r2SCAN meta-GGA run on IGZO (InGaZnO₄) (space group R3m), (0001) biaxial strain, ε = +0.75% finished: volume = 12 Å³ per atom
DFT (PBE) run on YSiGeNbS₈ (space group I4̄m2), (001) biaxial strain, ε = -1% finished: volume = 22 Å³ per atom
PBE+D3(BJ) run on MoVS2Se2 (space group P3m1), +1.2% biaxial strain in the (0001) plane finished: volume = 18 Å³ per atom
SevenNet-l3i5 (machine-learned potential) run on 2H delafossite copper indium oxide finished: volume = 14 Å³ per atom [measured: CuInO2 (R-3m): volume = 13.60 Å³/atom (diffraction)]
DFT (PBE) run on ordered Hg₀.₅Zn₀.₅Se (space group R3̄m) finished: volume = 22 Å³ per atom
PBE+D3(BJ) run on NbFeTe₃ (space group P2₁/m), AFM stacking of FM (010) layers finished: volume = 24 Å³ per atom
PET-OMAD-S (machine-learned potential) run on ordered In₀.₅Al₀.₅N (space group R3̄m) finished: volume = 10 Å³ per atom
PBE+D3(BJ) run on SnMgO₂ (space group P4mm), P = 2 GPa finished: volume = 16 Å³ per atom
PET-OMAD-S (machine-learned potential) run on ordered ZnS₀.₅Se₀.₅ (space group P4̄m2) finished: volume = 21 Å³ per atom
MACE-MPA-0 (machine-learned potential) run on BaLi₄Se₂I₂ (space group P4/mmm) finished: volume = 31 Å³ per atom
DFT (PBE) run on divanadium hydride (V₂H) (space group C222) finished: volume = 10 Å³ per atom
MACE-MPA-0+D3(BJ) (machine-learned potential) run on HgCu₂SiSe₄ (space group I4̄), (001) biaxial strain, ε = -2.4% finished: volume = 22 Å³ per atom
DFT-LDA run on Hg₃Se₂Te (space group P3m1) finished: volume = 30 Å³ per atom
DFT (PBEsol) run on WNbS₄ (space group Cmmm) finished: volume = 19 Å³ per atom
SCAN run on hcp zinc (space group P6₃/mmc), P = 5 GPa finished: volume = 14 Å³ per atom [measured: Zn (P63/mmc) at ambient pressure: volume = 15.21 Å³/atom (diffraction)]
DFT (PBEsol) run on tantala (Ta₂O₅) (space group Pmm2), uniaxial [010] strain of +3% finished: volume = 13 Å³ per atom [measured: unstrained Ta2O5 (Pmmm): volume = 12.73 Å³/atom (diffraction)]
DFT (PBE) run on CoLiCsF₄ (space group P4/mmm), P = 1.5 GPa finished: volume = 16 Å³ per atom
vdW-DF-cx run on Cu₃AsS₃ (space group R3c) finished: volume = 17 Å³ per atom
DFT (PBE) run on ordered In₀.₅Ga₀.₅P (space group Pmn2₁) finished: volume = 24 Å³ per atom
SevenNet-0 (machine-learned potential) run on layered TiLiO₂ finished: volume = 9 Å³ per atom
DFT (PBE) run on alpha-Pd₃Nb, (100) biaxial strain, ε = -2.4% finished: volume = 15 Å³ per atom [measured: unstrained Pd3Nb (I4/mmm): volume = 15.01 Å³/atom (diffraction)]
PET-OMat-S (machine-learned potential) run on ordered Ta₀.₅Nb₀.₅C (space group P6̄), (0001) biaxial strain, ε = +1.6% finished: volume = 13 Å³ per atom
optB88-vdW run on ordered W₀.₅Mo₀.₅SSe (space group P3m1) finished: volume = 20 Å³ per atom
PBE+rVV10L run on aluminum nitride (AlN) (space group Fm3̄m) finished: volume = 8 Å³ per atom [measured: AlN (P63mc): volume = 10.43 Å³/atom (diffraction)]